Calculations on ordered Li0.5Na0.5TaO3 (#38) with PBEsol (remark: doubtful) yield a hole conductivity effective mass (directional harmonic mean) of 1.651 m₀.
Calculations on MoB3 (R-3m) with MS2 (remark: doubtful: it includes the strain energy of another functional's geometry) yield a formation energy of -0.22 eV atom⁻¹.
Calculations on MnPtSe4 (#12) with HSE06 yield a computed energy gap of 0.00 eV.
Calculations on ordered Hf2.5Ti0.5Rh4In (#10) (+1.2% equibiaxial strain in (100)) with r2SCAN yield a distance from indium to the furthest atom in its first coordination sphere of 3.300 Å and an out-of-plane strain normal to (100) of -1.075 %.
Calculations on Ir4Co5Ni (#123) with SevenNet-0 (machine-learned potential) (remark: without LO-TO splitting) yield a maximum zone-center phonon frequency (no LO-TO splitting) of 242 cm⁻¹.
Calculations on HfFeAl5 (#123) (-3.6% (110) biaxial strain, out-of-plane dimension fixed) with r2SCAN yield an average nearest-neighbor distance ⟨dNN⟩ of 2.481 Å, a minimum distance from Al to its nearest neighbors of 2.360 Å and a distance from aluminum to the furthest atom in its first coordination sphere of 2.886 Å.
With PET-OMat-S (machine-learned potential), we obtain for SmAuO3 (#221) (remark: without LO-TO splitting) a maximum zone-center phonon frequency (no LO-TO splitting) of 691 cm⁻¹.
With HISS, we obtain for Ca2Ir4InGe3 (#115) (under uniaxial strain of -3.6% in the [001] direction) a V/N of 18.3 Å³/atom.
With r2SCAN, we obtain for CrCoFe6Pt2Ni6 (#8) a computed energy gap of 0.00 eV.
With PBEsol, we obtain for CaWO4 (I41/a) (+1.5% uniaxial strain along [001]) a V/N of 12.9 Å³/atom. Experiment gives unstrained CaWO4 (I41/a) a volume of 13.04 Å³/atom (298 K, diffraction).
Calculations on V2MoS8 (#35) with r2SCAN+D3(BJ) yield a lattice parameter a of 4.371 Å, a b-axis lattice constant of 22.29 Å, a c lattice constant of 5.812 Å, a ρ_calc of 2.664 g/cm3, an average nearest-neighbor distance ⟨dNN⟩ of 2.145 Å and a minimum distance from S to its nearest neighbors of 2.006 Å.
With r2SCAN, we obtain for Rb2Ag2HfTe4 (#12) (+2% equibiaxial strain in (001)) a distance from hafnium to the furthest atom in its first coordination sphere of 2.980 Å and an out-of-plane strain normal to (001) of -1.498 %.
Calculations on arsenic monosulfide (#15) (P = 3 GPa) with rev-vdW-DF2 yield a V/N of 21.5 Å³/atom. In experiments on AsS (C2/c) at ambient pressure, the volume is 25.07 Å³/atom (diffraction).
With PBEsol+D3(BJ), we obtain for ordered ZnSe0.5S0.25Te0.25 (#121) (remark: doubtful: it includes the strain energy of another functional's geometry) a formation energy of -0.57 eV atom⁻¹.
With HSE06, we obtain for LiLa2NbO6 (P21/c) (-2.4% biaxial strain in the (001) plane) a V/N of 12.6 Å³/atom.
Calculations on Sr2HfNiO6 (P4/mmm) (P4/mmm order with 33% unlike pairs) with PBEsol yield a DOS within ~0.4 eV of EF of 0.817 states/eV per atom, a degree of spin polarisation around EF of -23.58 % and a largest single-site spin moment (m_max) of 0.338 Bohr magnetons.
With r2SCAN, we obtain for MgInSnSb (#99) (remark: doubtful: the cell may not be fully relaxed) a c lattice constant of 9.117 Å.
With BEEF-vdW, we obtain for Ta3Cr2 (#139) (+3.6% (001) biaxial strain, out-of-plane dimension fixed) a DOS within ~0.2 eV of EF of 1.304 states/eV per atom, a strain energy of 55.29 meV/atom and a half-trace of the in-plane stress tensor (compression negative) of 14.67 GPa.
Calculations on Cs2CdClI3 (#71) with PBEsol yield an electron effective mass m* of 0.44 m₀.
With LDA, we obtain for HoSH (#187) a total magnetic moment per atom of 1.32 μB per atom.
With MACE-MPA-0 (machine-learned potential), we obtain for CdAuSb (#186) (lattice fixed to that of MgAuSb) a Hill shear modulus of 8.10 GPa, a modulus of elasticity (Hill average) of 23.44 GPa, an elastic stiffness coefficient c11 of 89.66 GPa, an elastic stiffness coefficient c12 of 83.74 GPa, an elastic stiffness coefficient c13 of 59.62 GPa and an elastic stiffness coefficient c33 of 83.21 GPa.
With HSE06, we obtain for NaLiGaSbS4 (#10) (lattice fixed to that of NaLiScSbS4) a computed energy gap of 1.05 eV.
With PBEsol, we obtain for La3SnN2 (I4/mmm) (at 2 GPa) a DOS within ~0.2 eV of EF of 0.579 states/eV per atom.
With PBEsol, we obtain for Sr2ZnGa (#160) a V/N of 33.6 Å³/atom.
With DD-r2SCANH, we obtain for orthorhombic potassium aluminate (+0.8% equibiaxial strain in (001)) a computed minimum direct band gap of 8.136 eV.
With r2SCAN+D3(BJ)-ATM, we obtain for Ti4Si2CN (#164) a formation energy of -1.14 eV atom⁻¹.
Calculations on NbW2S3Te3 (#8) with optB88-vdW yield a DOS within ~0.2 eV of EF of 0.390 states/eV per atom.
With PBEsol, we obtain for CaAg2GeS3Se (#4) (lattice fixed to that of SrAg2GeS3Se) (remark: doubtful: the gap is so narrow that the bands may be inverted) an electron effective mass m* of 0.44 m₀.
Calculations on TiCoCu (#107) with LDA (VWN) yield a DOS within ~0.2 eV of EF of 0.884 states/eV per atom, a mean carrier speed at the Fermi energy of 1.874 10⁵ m/s, a degree of spin polarisation around EF of -10.19 % and a largest single-site spin moment (m_max) of 0.388 Bohr magnetons.
With PBEsol, we obtain for TiCoNiCu (Pmmm) an aggregate shear-wave velocity VS of 3.517 km s⁻¹ and a Debye temperature ΘD from the average sound velocity of 518.2 K.
Calculations on LuCu2As2 (#164) with PBEsol yield a computed energy gap of 0.00 eV.
With r2SCAN, we obtain for ordered In0.5Ga0.25Al0.25P (#160) (+1.6% (0001) biaxial strain, out-of-plane dimension fixed) an electron effective mass m* of 0.13 m₀.